Calculations on Ni₃CoGe₂Si₂ [Pm] (-3% axial strain in the [010] direction) with PBEsol yield a maximum distance from Co to its first-shell neighbors of 2.820 Å and a mean transverse strain ε_trans of 1.355 %.
Calculations on Ni₂CoMn [Pmmm] (+1.5% axial strain in the [010] direction) with PBE yield a net magnetic moment μ of 1.5 μ_B/atom.
With PBEsol, we obtain for RhHfGe [P-62m] (-2% equibiaxial strain in (0001)) (remark: doubtful) a strain-induced change in total energy of 9.283 meV/atom.
Calculations on ZrO₂ [Pnma] with PBEsol yield a bulk modulus of 118 GPa. In the lab, ZrO2 (P21/c) shows a bulk modulus of 159 GPa (powder, 298 K, synchrotron X-ray diffraction under hydrostatic pressure).
With RPBE, we obtain for AlGaSb₂ [P-4m2] a calculated minimum direct energy gap of 0.728 eV.
Calculations on AlGaCu₂O₄ [P-3m1] ((0001) in-plane biaxial strain of -3%, no out-of-plane cell relaxation) with r2SCAN (remark: doubtful) yield a directionally averaged hole effective mass (harmonic mean) of 2.045 mₑ.
Calculations on AlInO₃ [R3c] with MACE-MPA-0 (machine-learned potential) yield a VRH shear modulus G of 91.29 GPa, a Young's modulus (Voigt–Reuss–Hill average) of 231.7 GPa, an elastic stiffness constant C11 of 344.4 GPa, an elastic stiffness constant C12 of 148.3 GPa, an elastic stiffness constant C13 of 84.76 GPa and an elastic stiffness constant C33 of 231.6 GPa.
Calculations on ZrCaO₃ [Cm] (-2.4% equibiaxial strain in (010)) with MACE-MPA-0 (machine-learned potential) yield an atomic volume of 13 Å^3/atom. In experiments on unstrained ZrCaO3 (Pm-3m), the volume is 12.99 Å³/atom (diffraction).
With PBEsol, we obtain for AlAuSSe [Pmn2₁] a length of lattice vector a of 3.707 Å, a b-axis length of 10.60 Å, a c-axis lattice parameter of 3.890 Å, a density of 7.280 g/cm³ and an average distance from each atom to its closest neighbor of 2.463 Å.
Calculations on AuO2 [Fmmm] with LDA yield an atomic volume of 14 Å^3/atom.
With PET-OMat-S (machine-learned potential), we obtain for Al₄Te₃ [R-3m] a VRH shear modulus G of 25.39 GPa, a Young's modulus (Voigt–Reuss–Hill average) of 63.97 GPa, an elastic stiffness constant C11 of 73.75 GPa, an elastic stiffness constant C12 of 21.92 GPa, an elastic stiffness constant C13 of 34.04 GPa and an elastic stiffness constant C33 of 73.41 GPa.
With PET-MAD-S 1.6+D3(BJ) (machine-learned potential), we obtain for elpasolite YNaRb₂F₆ an atomic volume of 17 Å^3/atom. As measured, YNaRb2F6 (Fm-3m) has a volume of 17.59 Å³/atom (diffraction).
Calculations on VTiNb₂S₈ [Cm] with AM05 (remark: doubtful: it includes the strain energy of another functional's geometry) yield an E_f of -0.8 eV atom⁻¹.
With PET-MAD-S 1.6 (machine-learned potential), we obtain for FeB-type ZrSi (-0.8% equibiaxial strain in (001)) an atomic volume of 17 Å^3/atom. Experimentally, unstrained ZrSi (Pnma) has a volume of 17.41 Å³/atom (diffraction).
Calculations on SnGe₂Si₅ [P3m1] (-1.6% equibiaxial strain in (0001)) with PBEsol yield an atomic volume of 22 Å^3/atom.
Calculations on CsAuTe [Pmma] with PBEsol (remark: doubtful) yield a mean electronic dielectric constant ε∞ of 6.671 and an isotropically averaged refractive index n(λ → ∞) of 2.583.